## Sc$_{2}$FeRuIn$_{2}$ in Amm2, +2.4% uniaxial strain parallel to [100]
HSE results
lattice constant a: 4.779 Å
lattice constant b: 4.672 Å
lattice constant c: 9.601 Å
density: 7.382 g/cm³
mean distance to the nearest neighbour: 2.732 Å
shortest distance from Ru to its first shell of neighbours: 2.700 Å

## CaGeP$_{2}$O$_{8}$ in C2/m
SCAN+rVV10 results
computed smallest direct gap: 5.067 eV

## rhombohedral WS$_{2}$, +2.4% uniaxial strain parallel to [1$\bar{1}$00]
r2SCAN+D3(BJ) results
lowest optical phonon at the zone centre (negative if imaginary): 294.0 cm⁻¹
mean lattice thermal conductivity at 300 K: 118.6 W/(m K)
lattice thermal conductivity across the c axis at 300 K: 176.2 W/(m K)
mean lattice thermal conductivity at 300 K with a single isotope of each element: 156.8 W/(m K)
experimental value: unstrained WS2 (P63/mmc): thermal conductivity 53 W/(m K) (bilayer), thermal conductivity 124 W/(m K) (in the basal plane, 295 K)

## NiSn$_{2}$ in Fm$\bar{3}$m
LDA results
remark: doubtful
density of states within about 0.2 eV of the Fermi level: 0.387 states/eV per atom
mean Fermi velocity: 8.587 10⁵ m/s

## ordered Si$_{0.5}$Sn$_{0.5}$ in Cm, at p = 1.5 GPa
GFN1-xTB (tight binding) results
remark: doubtful: this method may have relaxed the cell to another structure than the given one
volume: 25.6 Å³/atom

## gamma′-Ni$_{3}$Al
optB86b-vdW results
remark: without LO-TO splitting
highest zone-center phonon frequency: 334 cm-1

## ordered HfGe$_{0.5}$Si$_{0.5}$O$_{4}$ in Cmm2
DD-r2SCANH results
computed smallest direct gap: 5.573 eV

## BeCd$_{2}$O$_{3}$ in Imm2, (001) in-plane biaxial strain of -0.8%
MS1 results
energy relative to the unstrained cell: 0.631 meV/atom
mean in-plane stress, positive in tension: -0.909 GPa

## Sr2MgSb2 in Cmc21, -2.4% uniaxial strain along [001], other dimensions held
PET-MAD-S 1.6 (machine-learned potential) results
lowest optical phonon at the zone centre (negative if imaginary): 62.23 cm⁻¹

## Ti$_{4}$In$_{2}$CO in P$\bar{3}$m1
SOGGA results
volume: 14.3 Å³/atom

## Sc$_{3}$SbBi$_{2}$ in P$\bar{3}$m1, at the lattice parameters of Y$_{3}$SbBi$_{2}$
OFR2 results
density of states within about 0.2 eV of the Fermi level: 0.170 states/eV per atom

## CsScSe2 in R-3m
PET-OMAD-S (machine-learned potential) results
formation energy: -1.61 eV/atom

## GaAl2P2N in Imm2
mBEEF results
mean electron effective mass: 0.26 m_e

## 4H-Ge, (11$\bar{2}$0) in-plane biaxial strain of +1.2%
r²SCAN results
strain normal to the (11-20) plane: -0.443 %

## ferroelectric LiNbO$_{3}$ in R3c, (11$\bar{2}$0) in-plane biaxial strain of -1%
HSE results
computed band gap: 5.13 eV
experimental value: unstrained LiNbO3 (R3c): band gap 4.19 eV (ultraviolet reflectivity)

## NbAu$_{2}$Ga in Cmmm
r²SCAN results
volume: 17.1 Å³/atom

## Rb$_{2}$PtO$_{2}$ in Immm
r²SCAN results
formation energy: -1.15 eV/atom

## chalcopyrite ZnSnAs$_{2}$, -2.4% uniaxial strain parallel to [001]
TASK results
computed band gap: 0.75 eV
experimental value: unstrained ZnSnAs2 (I-42d): band gap 0.7 eV (polycrystal, thermal gap from Arrhenius slope of high-temperature conductivity)

## Pt2SSe2Te in P3m1
r2SCAN+rVV10 results
lowest optical phonon at the zone centre (negative if imaginary): 31.98 cm⁻¹

## ordered CdSe$_{0.8}$Te$_{0.2}$ in R3m
LDA results
formation energy: -0.49 eV/atom

## Sr$_{2}$TeBr$_{2}$ in R$\bar{3}$m, +1.5% uniaxial strain parallel to [0001]
HSE06+BSE results
binding energy of the lowest direct exciton: 0.457 eV
energy of the lowest bright exciton: 3.477 eV
refractive index at 589 nm with excitons: 2.202

## LaInOSe2 in P4/nmm
DSH results
computed band gap: 1.83 eV

## Ag$_{2}$HgGeTe$_{4}$ in I$\bar{4}$, (001) in-plane biaxial strain of -1.5%
GGA-PBEsol results
remark: without LO-TO splitting
highest zone-center phonon frequency: 210 cm-1

## β-Ga$_{2}$O$_{3}$
r²SCAN results
remark: without LO-TO splitting
highest zone-center phonon frequency: 761 cm-1
experimental value: highest zone-centre phonon 766.7 cm⁻¹ (monoclinic beta, single crystal, 300 K, Raman scattering)

## ordered HfTiGe$_{0.5}$Si$_{0.5}$ in P4mm
GGA-PBEsol results
remark: without LO-TO splitting
highest zone-center phonon frequency: 356 cm-1

## ordered Ba$_{0.5}$Ca$_{0.5}$AgP in P$\bar{3}$m1
PET-MAD-S 1.6 (machine-learned potential) results
volume: 23.4 Å³/atom

## Ca$_{2}$NCl in R$\bar{3}$m
HSE results
computed band gap: 3.52 eV

## Ca$_{3}$SnSe$_{4}$ in P4/mmm, (001) in-plane biaxial strain of -1.6%
GGA-PBEsol results
energy relative to the unstrained cell: 6.026 meV/atom
mean in-plane stress, positive in tension: -2.451 GPa

## VGaO$_{2}$ in R$\bar{3}$m
MACE-MPA-0 (machine-learned potential) results
remark: doubtful: it relaxed to a cell whose proportions differ from the given one's by over 8%; without LO-TO splitting
highest zone-center phonon frequency: 481 cm-1

## SiAsH in P3m1
r2SCAN+rVV10 results
volume: 19.3 Å³/atom

## zinc-blende SiGe in F-43m, +4.5% shear strain between [001] and [110]
GFN1-xTB (tight binding) results
energy relative to the unstrained cell: 7.069 meV/atom
shear stress: 2.184 GPa

## Ni3Sn-type Ti$_{3}$In
PBEsol+DMFT results
largest lasting moment of a d shell in the paramagnet: 0.240 μB
largest instantaneous moment of a d shell: 1.691 μB
mass enhancement of the quasiparticles: 1.300